formula & symmetry & case & experimental value & method & remark & result \\
\hline
PtS₂ & No. 164 & ε_biax = +1% in the (0001) plane & - & PET-MAD-S 1.6+D3(BJ) (machine-learned potential) & doubtful: it relaxed to a cell whose proportions differ from the given one's by over 8% & energy relative to the unstrained cell 2.081 meV/atom; mean in-plane stress, positive in tension 1.830 GPa \\
ZnGeO3 & Cm & on the lattice of ZnSnO3 & - & DFT (PBEsol) & - & density of states at the Fermi level 0.071 states/eV per atom \\
WTiV2O8 & Cmmm & - & - & PET-OMat-S (machine-learned potential) & without LO-TO splitting & top optical phonon 864 cm-1 \\
In2Ga3P2As3 & Imm2 & at 1 GPa & - & DFT-LDA & - & mean electron mass 0.03 m_e \\
IrRhCu6 & P-6m2 & - & - & DFT (PBEsol) & - & volume 12.2 Å³/atom \\
Co₂RhTa & No. 123 & ε_biax = -0.75% in the (100) plane & - & DFT (PBEsol) & without LO-TO splitting & top optical phonon 263 cm-1 \\
rock-salt InN & Fm-3m & - & InN (P63mc): volume 15.39 Å³/atom (diffraction) & PBE+D3(BJ) & - & volume 12.7 Å³/atom \\
Al₂Ta & No. 141 & at a pressure of 4 GPa & - & DFT (PBE) & - & volume 15.8 Å³/atom \\